Calculations on BaPb3 [R-3m] (+2.25% uniaxial strain along [0001], other dimensions held) with r2SCAN meta-GGA yield a calculated band gap Eg of 0.00 eV. Measurements on unstrained BaPb3 (R-3m) find a band gap of 0 eV (a metal, no gap).